First-principles data

| crystal | symmetry | system | theory | result | experiment |
|---|---|---|---|---|---|
| Bi2KNb13 | P4/nmm | - | r2SCAN+rVV10 | cell volume per atom 22.6 Å³/atom | - |
| tau-B6Co23 | - | - | r²SCAN | cell volume per atom 9.6 Å³/atom | volume 9.87 Å³/atom (diffraction) |
| B2Ca2O5 | P-1 | - | r²SCAN | cell volume per atom 12.2 Å³/atom | B2Ca2O5 (P21/c): volume 12.04 Å³/atom (diffraction) |
| BCr3Si5 | Pmmm | interstitial H atom | r²SCAN | binding energy (BE) of one additional H atom -1.48 eV; effective volume of one added hydrogen atom 3.9 Å3; total magnetic moment of the cell with one extra H atom relative to the pristine cell 0.00 Bohr magnetons | - |
| As4Ga3In | P-43m | - | HSE | computed smallest direct band-gap energy Eg,dir 1.00 eV; computed E_gap with SO coupling 0.88 eV | In0.25Ga0.75As (alloy, F-43m): band gap 1.18 eV (film, strained on GaAs, optical measurement) |
| Al2Hg2S5 (11-2) surface | C2 | - | r²SCAN | specific surface energy 0.41 J m⁻² | - |
| Be2MgS3 | Cc | - | the study of doping limits (r2SCAN, against HSE06's band edges) | n-type doping limit (E_CBM − EF) 0.22 eV; p-type pinning energy relative to the VBM 0.07 eV | - |
| Li4HgCdSn2S8 | P1 | (001) surface | r2SCAN+rVV10 | ionisation potential from a semi-local functional 6.76 eV; semilocal EA 4.47 eV | - |
| IrMgTaZn (100) surface | F-43m | - | r²SCAN | work function 3.60 eV | - |
| Ti3VO6 | Pc | - | r²SCAN | crystal density 4.68 g cm⁻³; energy relative to competing phases 8 meV/atom; energy of cohesion 6.65 eV per atom; DOS at the Fermi level 0.18 per eV per atom | - |
| IrMoPt2 | C2/m | - | r²SCAN | crystal density 18.87 g cm⁻³; energy relative to competing phases 72 meV/atom; energy of cohesion 6.29 eV per atom; DOS at the Fermi level 0.70 per eV per atom | - |
| N2O4 | P21/c | - | HSE | computed bandgap 4.21 eV | - |
| CoDySi | Pnma | - | r²SCAN | crystal density 8.37 g cm⁻³; energy relative to competing phases 42 meV/atom | - |
| Au2IrPd6Zn9 (110) surface | Cmmm | - | r²SCAN | work function 4.22 eV | - |
| A15 SbV3 (221) surface | Pm-3n | - | GGA-PBEsol | work function 4.07 eV | - |
| monazite-type O4SiTh | - | interstitial Cu atom | the study of a defect (r2SCAN, against HSE06's band edges) | E_f(defect) at EF = (EV + EC)/2 for the most favorable chemical potentials 2.44 eV; E_f(Cu_i) at EF = E_VBM + Eg/2 with μ_Cu at its elemental value 2.44 eV | - |
| Cr2NiO8Si2 | P21/c | element: Li | r2SCAN+U | average binding energy per Li atom in the voids 1.92 eV; V_avg for Li intercalation 1.92 V; volume expansion upon Li insertion 5.8 %; lithium uptake in atoms per formula unit 1; energy above competing phases after full Li insertion 102 meV/atom | - |
| Ba3CsGe4 (001) surface | Pmmn | - | r²SCAN | specific surface energy 0.08 J m⁻² | - |
| GeHfSi (021) surface | Cmcm | slab: large | r²SCAN | ΔE_H* (r2SCAN) -0.09 eV | - |
| La4O12Si3 | I-43d | - | r²SCAN | cell volume per atom 14.5 Å³/atom | - |
| BeHgO4Si | I-4 | - | r²SCAN | crystal density 6.12 g cm⁻³; energy of cohesion 5.14 eV per atom | - |
| Al2AsRb3Se3 | Pnma | - | r2SCAN+rVV10 | net magnetization 0.00 μB per atom | - |
| Nb2O5 | Pmmn | - | r2SCAN+rVV10 | bulk modulus B0 168 GPa | - |
| kesterite BeCu2S4Sn | - | - | DD-r2SCANH with spin-orbit coupling | smallest vertical gap relative to the band gap Eg, both from DD-r2SCANH 0.00 eV | - |
| Be4Cu3Pt (211) surface | Im-3m | - | r²SCAN | work function 4.76 eV | - |
| Mo3Se4 (10-11) surface | R-3 | - | RPBE | ΔE_O (RPBE) 0.46 eV; ΔE_C (RPBE) 3.72 eV; ΔE_C* − ΔE_O* (RPBE) 3.26 eV | - |
| Al4CRbScSe5Te | Cm | - | r²SCAN | cell volume per atom 23.9 Å³/atom | - |
| O6Sc3Y (111) surface | Ia-3 | - | r²SCAN | VBM depth below vacuum 6.07 eV | - |
| Mg2Sn5Te8 | P-3m1 | - | r2SCAN+rVV10, harmonic | lowest zone-center optical phonon frequency from r2SCAN (imaginary modes shown as negative) 14 cm-1; max. phonon frequency at q = 0 (r2SCAN, without NAC) 294 cm-1; DFT (r2SCAN) frequency of the lowest-lying period-doubling lattice mode (imaginary taken as negative) -9 cm-1; r²SCAN maximum phonon frequency ω_max 300 cm-1 | - |
| Al2Cu3O6Y | C2/m | - | r²SCAN | bulk modulus B0 161 GPa | - |
| Ni6RuPt5 | Pmmm | interstitial H | r²SCAN | binding energy (BE) of one additional H atom -0.19 eV; effective volume of one added hydrogen atom 1.5 Å3; total magnetic moment of the cell with one extra H atom relative to the pristine cell -1.33 Bohr magnetons; total moment difference M_tot(host) − M_tot(host + one H atom) 1.33 Bohr magnetons | - |
| LaSb3S6 | P21/m | - | r2SCAN+rVV10 | net magnetization 0.00 μB per atom | - |